Computed values

Task: estimate the r2SCAN result for CsBr (No. 194).
Answer: atomic volume 61 Å³ per atom

Task: estimate the MACE-MPA-0 (machine-learned potential) result for CaCO3 (R3m) (remark: without LO-TO splitting).
Answer: highest Γ-point phonon frequency 1414 cm^-1
Experimentally, CaCO3 (Pnma) has a highest zone-centre phonon of 1575 cm⁻¹ (298 K, Raman spectroscopy).

Q: What does MACE-MPA-0 (machine-learned potential) give for Co3PtTe4 (No. 10) (remark: without LO-TO splitting)?
A: The highest Γ-point phonon frequency is 199 cm^-1.

Q: What does PBE give for Na3AsS3 (No. 161) (remark: doubtful: it includes the strain energy of another functional's geometry)?
A: The E_f is -0.9 eV per atom.